According to r²SCAN+D3(BJ), ordered Hg0.25Zn0.75Te (space group P3m1, trigonal) (remark: doubtful: it includes the strain energy of another functional's geometry) has a formation enthalpy of -0.42 eV/atom.
According to PET-OMAD-S (machine-learned potential), Ta4GeC3 (space group P-43m, cubic) (uniaxial [001] strain of +1.5%) has a volume per atom of 16.0 Å³ per atom.
Experimentally, Mo2Se3Te (alloy, P63/mmc) has an optical gap of 1.42 eV (1 layer, photoluminescence peak). At the HSE06@PBE level, Mo2Se3Te (space group Pmn21) shows a calculated band-gap energy of 1.11 eV.
According to DFT (PBE), Li8HfO6 (space group R-3, rhombohedral) (+1% (0001) biaxial strain) has an orientationally averaged effective hole mass (harmonic average) of 1.248 m_0, an E_strain of 0.889 meV atom⁻¹ and a mean in-plane normal stress in the tension-positive convention of 1.969 GPa.